Simulation summary

Crystal & Space group & Case & Functional & Remark & Result & observed \\
\hline
Sr$_2$Pt$_3$Sn & R-3m & K incorporated on the Sr sublattice, 1 of 8 replaced & HSE06 & - & D(E) averaged from about 0.4 eV below to about 0.4 eV above E$_F$ 0.335 states/eV per atom & - \\
WMoPt$_2$ & Pm & - & MS1 & - & D(E) averaged from about 0.4 eV below to about 0.4 eV above E$_F$ 0.743 states/eV per atom & - \\
Y$_3$Co$_2$Sn$_3$ & P-1 & - & LDA & - & D(E) averaged from about 0.4 eV below to about 0.4 eV above E$_F$ 0.686 states/eV per atom & - \\
Mn$_3$Ga & P2$_1$/m & - & PBEsol & doubtful & D(E) averaged from about 0.4 eV below to about 0.4 eV above E$_F$ 1.017 states/eV per atom; degree of spin polarisation around E$_F$ 0.17 %; maximum spin magnetic moment on a single atom 2.196 μB & Mn3Ga (I4/mmm): ordered moment 3 μB (powder, for Mn, neutron diffraction) \\
W4ReMo3Sn4 & Amm2 & - & r2SCAN+rVV10 & - & D(E) averaged from about 0.4 eV below to about 0.4 eV above E$_F$ 0.392 states/eV per atom; formation energy referenced to the I4/mmm phases of WMoSn and WReSn -8.468 meV per atom & - \\
V$_3$Al & P4/mmm & Ta incorporated on the vanadium sublattice (9-fold site), 4.17% Ta-doped & optB88-vdW & - & D(E) averaged from about 0.4 eV below to about 0.4 eV above E$_F$ 0.893 states/eV per atom & - \\
HfZr5RuS & P1 & - & PBEsol & - & D(E) averaged from about 0.4 eV below to about 0.4 eV above E$_F$ 0.747 states/eV per atom; formation energy referenced to the P-1 phases of Zr$_6$RuS and Hf$_6$RuS -4.945 meV per atom & - \\
CoPtNi$_6$ & P-6m2 & - & rMS-RPBEl & - & D(E) averaged from about 0.4 eV below to about 0.4 eV above E$_F$ 1.301 states/eV per atom; degree of spin polarisation around E$_F$ -69.38 %; maximum spin magnetic moment on a single atom 2.011 μB & - \\
Pb$_2$UCoO$_6$ & Fm-3m & - & PBEsol+U & doubtful & D(E) averaged from about 0.4 eV below to about 0.4 eV above E$_F$ 0.364 states/eV per atom; degree of spin polarisation around E$_F$ -99.52 % & - \\
Y$_3$ZrO & R-3m & - & optB88-vdW & - & D(E) averaged from about 0.4 eV below to about 0.4 eV above E$_F$ 1.121 states/eV per atom & - \\
Zr$_3$Nb$_2$TaGe$_4$ & P2/m & - & r2SCAN & - & D(E) averaged from about 0.4 eV below to about 0.4 eV above E$_F$ 0.362 states/eV per atom; formation energy referenced to the P4/m phases of Zr$_5$TaGe$_4$ and Nb$_5$TaGe$_4$ -9.746 meV per atom & - \\
Bi$_4$As$_3$ & R-3m & Sb incorporated on the Bi sublattice (3-fold site), 1 of 16 replaced & r2SCAN+SOC & doubtful: the cells may differ in a second way, such as a distortion that only some of them made, so their differences needn't come from the stated change & D(E) averaged from about 0.4 eV below to about 0.4 eV above E$_F$ 0.434 states/eV per atom & - \\